First-principles data

TaIrAl₂ (I4̄m2), +2.4% uniaxial deformation along [110] by revTPSS (remark: doubtful: it includes the strain energy of another functional's geometry) -> energy relative to the unstrained cell 6.592 meV/atom
Sr₂HfZrN₄ (C2/m), +4.5% uniaxial deformation along [100] by PBE -> theoretical smallest direct gap 0.519 eV
AgIn2 (R3m) by LDA -> volume 21.2 Å³ per atom [experiment: AgIn2 (I4/mcm): volume 22.17 Å³/atom (diffraction)]
Zn6S2Se3Te (P3m1) by WC (remark: doubtful: it includes the strain energy of another functional's geometry) -> energy of formation -0.64 eV per atom
MnFeCo (I4mm) by LAK -> net moment 2.51 μB per atom
CrTiNbN₃ (P3̄m1), P3̄m1 chemical order, 0% hetero-pairs by MS2 -> net moment 0.36 μB per atom
ordered WSe₀.₂₅Te₁.₇₅ (P3m1) by HSEsol -> theoretical band gap 0.99 eV
Si₆C₄SnGe (P1) by PBEsol (remark: doubtful: it relaxed to a cell whose proportions differ from the given one's by over 8%) -> volume 13.5 Å³ per atom
GeSiO4 (Cmmm), +3% uniaxial strain along [100], other dimensions held by PBEsol -> hole mass (harmonic mean over directions) 1.310 m_e, energy relative to the unstrained cell 12.26 meV/atom, uniaxial stress, positive in tension 14.78 GPa
CaTaCo5Ni5 (Cmm2) by SCAN -> density of states within about 0.4 eV of the Fermi level 0.935 states/eV per atom, spin polarisation near the Fermi level -54.37 %, largest spin moment on one atom 1.751 μB
Hf2CSi (R-3m) by PBEsol (remark: doubtful: the k-mesh, or the interpolation on it, may be too coarse) -> density of states within about 0.2 eV of the Fermi level 0.358 states/eV per atom, mean Fermi velocity 5.809 10⁵ m/s
CuIn₄AuSn₄ (C2) by PBEsol -> volume 23.6 Å³ per atom